Task: estimate the PBE+D3 result for chalcopyrite ZnSnAs₂.
Answer: longitudinal wave velocity v_l 4.30 km s⁻¹, transverse sound velocity v_t 2.39 km s⁻¹ and θ_D 268 K
Experiment gives it a transverse speed of sound of 2.49 km/s and a Debye temperature of 271 K (from data near 4 K, thermal conductivity).

Task: estimate the PBE result for monoclinic B₂S₃ [P2₁/c, No. 14] (remark: it relaxed far from the starting structure).
Answer: atomic volume 26.7 Å^3/atom
As measured, it has a volume of 20.04 Å³/atom (diffraction).

Task: estimate the r2SCAN result for orthorhombic LaNiC₂ [Amm2, No. 38].
Answer: cohesive energy (E_c) 6.29 eV/atom

Q: What does r²SCANh give for orthorhombic CsGdHgSe₃ [Cmcm, No. 63]?
A: The ΔH_f is -1.48 eV/atom.

Task: estimate the r²SCAN+D3 result for monoclinic LiV₃O₈ [P2₁/m, No. 11].
Answer: maximum Gamma-point phonon wavenumber with the LO-TO correction 1069 cm^-1

Q: What does revPBE give for alpha-Ti₃SiC₂?
A: The bulk modulus B is 178 GPa.
Experiment gives Ti3SiC2 (P63/mmc) a bulk modulus of 187 GPa (polycrystal).

Q: What does rev-vdW-DF2 give for cubic OsSe₂ [Pa3̄, No. 205]?
A: The atomic volume is 17.9 Å^3/atom.
When it is measured, the volume is 17.52 Å³/atom (diffraction).

Task: estimate the r²SCAN-L result for hcp Mg.
Answer: cell parameter a 3.133 Å and c 5.138 Å
In the lab, it shows a = 3.2, c = 5.2 Å.

Q: What does r²SCAN+D4 give for NaCl-type YbP?
A: The magnetic moment per atom is 0.34 μ_B/atom.

Task: estimate the HSE06 result for cubic Cs₂TeI₆ [Fm3̄m, No. 225].
Answer: ΔH_f -0.90 eV/atom

Task: estimate the optB88-vdW, Reuss's bound, as under hydrostatic pressure result for gray As [R-3m].
Answer: bulk modulus B 28 GPa
Measurements on it find a bulk modulus of 63.1 GPa (298 K).

Q: What does HSE06 give for rock-salt RbH [Fm-3m]?
A: The calculated E_g^dir is 3.90 eV.
Experimentally, RbH (Fm-3m) has a band gap of 4.91 eV (powder, optical transmission).

Task: estimate the optB88-vdW result for zinc-blende ZnTe.
Answer: ΔH_f -0.46 eV/atom
When ZnTe (F-43m) is measured, the formation enthalpy is -120 kJ/mol (zincblende (B3), 298 K).

Q: What does vdW-DF2 give for CsCl-type TmCd [Pm-3m]?
A: The C33 is 67.0 GPa, the C44 is 34.9 GPa and the C66 is 34.9 GPa.

Task: estimate the RPBE result for orthorhombic BaMnF₄ [Cmc2₁, No. 36].
Answer: cell parameter a 4.314 Å, b-axis length 15.847 Å and c 6.177 Å
Experiment gives BaMnF4 (Cmc21) a = 4.219, b = 15.098, c = 6.001 Å (245 K, diffraction, on the paper's own axes).

Q: What does r²SCAN+D4 give for tetragonal WOCl₄ [I4, No. 79] (remark: the highest of several in any direction)?
A: The zone-center LO phonon frequency is 921 cm^-1.

Q: What does LAK give for cubic CaTiO₃?
A: The atomic volume is 11.6 Å^3/atom.
Experimentally, CaTiO3 (Pnma) has a volume of 11.17 Å³/atom (298 K, diffraction).

Task: estimate the vdW-DF2 result for trigonal Pb₅Ge₃O₁₁ [P3, No. 143].
Answer: cell parameter a 10.597 Å and c 11.094 Å
As measured, it has a = 10.229, c = 10.663 Å (298 K, diffraction).

Q: What does r2SCAN give for antifluorite Li₂Se [Fm3̄m, No. 225]?
A: The cell parameter a is 5.991 Å.
Experiment gives Li2Se (Fm-3m) a = 6.002 Å (antifluorite).

Q: What does PBE give for monoclinic TeCl₄ [C2/c, No. 15] (remark: it relaxed far from the starting structure)?
A: The cell parameter a is 18.626 Å, the b-axis length is 10.729 Å, the c is 17.374 Å and the β is 112.84 degrees.

Q: What does r²SCANh give for cubic NaBrO₃ [P2₁3, No. 198]?
A: The ε(0) is 5.7.
Measurements on it find a static permittivity of 5.7 (298 K, at 1 kHz, constant stress).

Task: estimate the rVV10 result for half-Heusler TiNiSb.
Answer: cell parameter a 5.992 Å
Experiment gives it a = 5.878 Å (diffraction).

Q: What does BLYP give for B1 LiCl?
A: The C33 is 41.1 GPa, the C44 is 24.3 GPa and the C66 is 24.3 GPa.
Measurements on it find a C44 of 24.6 GPa (rock-salt, single crystal, 298 K).

Q: What does LAK give for HoMnO3 [P63cm]?
A: The ΔH_f is -3.09 eV/atom.